First-principles data

Q: What does PET-OMat-S (machine-learned potential) give for CaYAu2Ga4 (Amm2)?
A: The mean atomic volume is 19.8 Å³ per atom.

Q: What does MACE-MPA-0 (machine-learned potential) give for rhombohedral LaFeO3 (biaxially strained by -1.2% in the (0001) plane)?
A: The mean atomic volume is 12.4 Å³ per atom.
Measurements on unstrained LaFeO3 (Pnma) find a volume of 12.11 Å³/atom (diffraction).

Q: What does HSE12 give for BeZn2CdSeTe3 (Pm) (at 4 GPa)?
A: The mean atomic volume is 25.3 Å³ per atom.

Q: What does r²SCAN+rVV10 give for CoB (Pnma) (biaxially strained by +3% in the (010) plane)?
A: The mean atomic volume is 7.8 Å³ per atom.
When unstrained CoB (Pnma) is measured, the volume is 7.86 Å³/atom (diffraction).

Task: estimate the DFT-r2SCAN result for Mo3N (P6_322).
Answer: mean atomic volume 13.1 Å³ per atom

Task: estimate the SevenNet-0 (machine-learned potential) result for CdGaAlSSe3 (P1) (biaxially strained by -1% in the (001) plane).
Answer: mean atomic volume 25.8 Å³ per atom

Task: estimate the SevenNet-0 (machine-learned potential) result for ZrRu3B (Pm-3m).
Answer: mean atomic volume 14.2 Å³ per atom

Q: What does PET-OMat-S (machine-learned potential) give for Ga4AlBN2As4 (Cm)?
A: The mean atomic volume is 17.8 Å³ per atom.

Q: What does DFT-r2SCAN give for In3GaAs3Sb (Pm)?
A: The mean atomic volume is 28.7 Å³ per atom.

Task: estimate the MACE-MPA-0+D3(BJ) (machine-learned potential) result for Ba3P2O2S6 (P-3m1).
Answer: mean atomic volume 24.4 Å³ per atom

Task: estimate the DFT-PBEsol result for BaNbP2O8 (C2/m).
Answer: mean atomic volume 14.4 Å³ per atom

Task: estimate the AM05 result for CaSe (R3m).
Answer: mean atomic volume 25.9 Å³ per atom

Task: estimate the r²SCAN+SOC result for ZrZn2 (P6_3/mmc).
Answer: mean atomic volume 16.8 Å³ per atom
Experimentally, ZrZn2 (Fd-3m) has a volume of 16.86 Å³/atom (diffraction).

Q: What does optB88-vdW give for rocksalt YN (uniaxial strain ∥ [001]: -3%)?
A: The mean atomic volume is 14.4 Å³ per atom.
Experiment gives unstrained YN (Fm-3m) a volume of 14.50 Å³/atom (diffraction).

Q: What does DFT-r2SCAN give for Hf2Pb (Cmcm)?
A: The mean atomic volume is 22.4 Å³ per atom.

Task: estimate the DFT (LDA) result for Sr4As2BrI (R-3m).
Answer: mean atomic volume 32.0 Å³ per atom

Q: What does DFT-PBEsol give for Mo5Ir (Cmmm)?
A: The mean atomic volume is 15.2 Å³ per atom.

Task: estimate the HSE03 result for Ca6MgCd3Al2 (I4mm).
Answer: mean atomic volume 28.2 Å³ per atom

Task: estimate the OFR2 result for CaScS2 (R-3m).
Answer: mean atomic volume 19.5 Å³ per atom

Task: estimate the WC result for ordered Ga0.25Al0.75As (Pmm2).
Answer: mean atomic volume 23.0 Å³ per atom

Task: estimate the vdW-DF3-opt2 result for CdHgZn4S2Te4 (C222).
Answer: mean atomic volume 27.4 Å³ per atom

Task: estimate the DFT-r2SCAN result for Ta3Ti3CN2 (P3m1).
Answer: mean atomic volume 13.0 Å³ per atom

Q: What does optB86b-vdW give for half-Heusler YPdSb?
A: The mean atomic volume is 23.5 Å³ per atom.

Task: estimate the MACE-MPA-0 (machine-learned potential) result for Y3CuNi2 (P4/mmm).
Answer: mean atomic volume 20.1 Å³ per atom